First-principles data

DFT-PBEsol predicts that the (11-20) facet of ordered Sn0.5Si1.5GeC (space group P3m1) (9.0 Å thin film) has a specific surface energy of 0.77 J m-2. r²SCAN-L predicts that a neutral tin vacancy defect (site 1 of 3) in Pb5Sn3SeTe7 (space group Cm) (48-atom supercell, elemental reference states) (remark: doubtful: it includes the strain energy of another functional's geometry) has a ΔEf of 1.04 eV. HSE12s gives the (101) facet of RhPdBi4 (space group P4/mmm) (3.9 Å thin film) (remark: doubtful: it includes the strain energy of another functional's geometry) a specific surface energy of 0.45 J m-2. DFT-PBEsol gives PrFe2Si2 (space group I4/mmm) a V/N of 14.8 Å³/atom. When PrFe2Si2 (I4/mmm) is measured, the volume is 16.21 Å³/atom (diffraction). r²SCAN+rVV10 gives disodium chromate (space group I-42m) an E_f of -2.02 eV per atom. As measured, Na2CrO4 (Cmcm) has a formation enthalpy of -1342.2 kJ/mol, or -1.9873 eV/atom (298 K). DFT-HSE06 gives the (010) facet of NbVMo2B4 (space group Amm2) (6.3 Å thin film) a D(E) averaged from about 0.2 eV below to about 0.2 eV above EF of 0.369 states/eV per atom. vdW-DF-cx predicts that Ni4AgIn (space group F-43m) (remark: not the ground state; doubtful) has a D(E) averaged from about 0.4 eV below to about 0.4 eV above EF of 1.047 states/eV per atom. PET-OMAD-S (machine-learned potential) predicts that ordered Cd0.8Zn0.2S (space group Imm2) has a V/N of 23.5 Å³/atom. DFT-r2SCAN predicts that a sheet of zirconium trisulphide has an EA of 4.77 eV. DFT (LDA) gives neutral antisite rhodium on the gallium sublattice in RhPdGa (space group I4mm) (cell size N_atoms = 27) a D(E) averaged from about 0.4 eV below to about 0.4 eV above EF of 0.841 states/eV per atom. r²SCAN+rVV10 predicts that a nitrogen substitutional on oxygen (4-fold site) in NiCu3O6 (space group Cmmm) (site fraction 1/18) (remark: doubtful: the cell's symmetry or starting geometry may have kept it from a lower structure) has a D(E) averaged from about 0.4 eV below to about 0.4 eV above EF of 0.325 states/eV per atom, a spin polarisation in the vicinity of the Fermi level of -30.77 %, a total spin moment per cell of 5.921 Bohr magnetons and a maximum site-projected spin moment of 0.853 Bohr magnetons. DFT-PBEsol predicts that K2AgAuS2 (space group C2/m) has a calculated energy band gap of 1.94 eV. DFT-HSE06 gives the (010) facet of NbVSb4 (space group Cm) (7.2 Å thin film) a work function Φ of 4.56 eV. MACE-MPA-0 (machine-learned potential) gives ordered MnRu2Sb0.25As0.75 (space group Pm-3m) a bulk modulus B0 of 222 GPa. DFT-r2SCAN gives the (100) facet of Au3Ag4 (space group C2/m) (12.3 Å thin film) a mean NN distance of 2.783 Å, a z_max − z_min of the slab's atomic positions of 11.58 Å and a minimum interatomic distance of 2.757 Å. PET-OMAD-S (machine-learned potential) gives YSc2Hf3C5N (space group P1) a V/N of 12.7 Å³/atom. DFT-PBEsol gives SrPd2Bi (space group R-3m) (remark: doubtful) a D(E) averaged from about 0.4 eV below to about 0.4 eV above EF of 0.472 states/eV per atom. DFT-HSE06 predicts that Au4Cu5Zn (space group C2/m) has a D(E) averaged from about 0.2 eV below to about 0.2 eV above EF of 0.224 states/eV per atom. r²SCAN+D3(BJ)+SOC predicts that a sheet of Zr2TiSe3Te3 (space group Cm) (N = 2 layers) has a D(E) averaged from about 0.2 eV below to about 0.2 eV above EF of 0.215 states/eV per atom. vdW-DF gives the (100) surface of Ba2InO3Cl (space group P4/nmm) (10.5 Å film) a valence band maximum below the vacuum level of 4.29 eV. DFT (LDA) predicts that a neutral H interstitial in Ca6InO8 (space group Fm-3m) (30-atom cell) has a D(E) averaged from about 0.4 eV below to about 0.4 eV above EF of 0.467 states/eV per atom. rVV10 gives Nb substituting for Se in β-InSe (space group P63/mmc) (1 in 16) a ΔE_sub of 3.90 eV. DFT-HSE06 predicts that a neutral Al interstitial in ScAl4N5 (space group I-4m2) (50-atom cell) has a maximum displacement of a host atom from its unrelaxed position of 1.231 Å. DFT-PBEsol gives Ti2Al3 (space group P4/m) a calculated energy band gap of 0.00 eV. SevenNet-l3i5+D3(BJ) (machine-learned potential) predicts that the (100) facet of Sr2Ca2SbBiO (space group I4mm) (7.1 Å thin film) has a specific surface energy of 0.89 J m-2. DD-PBE0 predicts that a neutral O interstitial in RbAuI4O12 (space group C2) (36-atom cell) has a calculated largest gap near EF of 3.594 eV and a calculated highest occupied to lowest unoccupied eigenvalue gap of 3.594 eV. As measured, undoped RbAuI4O12 (C2) has a band gap of 2.5 eV. HISS gives an iodine substitutional on sulfur (site 1 of 2) in ordered PtS0.5SeTe0.5 (space group Cm) (site fraction 1/6) a D(E) averaged from about 0.4 eV below to about 0.4 eV above EF of 0.172 states/eV per atom. DFT-HSE06 predicts that Fe3Sn (space group P63/mmc) has a net magnetization of 2.07 Bohr magnetons per atom. Experimentally, it has a saturation moment per atom of 1.7 μB (single crystal, 2 K, SQUID magnetometry). HSE03 predicts that wolfram (space group Pm-3n) has a D(E) averaged from about 0.4 eV below to about 0.4 eV above EF of 0.321 states/eV per atom. DFT-HSE06 predicts that BaSr2CrF8 (space group P-1) has a V/N of 16.8 Å³/atom. HSE03 gives RuRh2Pt6 (space group C2/m) a calculated energy band gap of 0.00 eV. SevenNet-l3i5 (machine-learned potential) predicts that Pd3RhNi (space group Cm) has a V/N of 14.4 Å³/atom.